compound, symmetry, lab value, method, result
gold(I) iodide, P4₂/ncm, -, r2SCAN+rVV10, calculated VBM–CBM gap 1.59 eV
antifluorite sodium oxide, -, volume = 14.25 Å³/atom (diffraction), hybrid DFT (HSE06), V/N 14.0 A^3/atom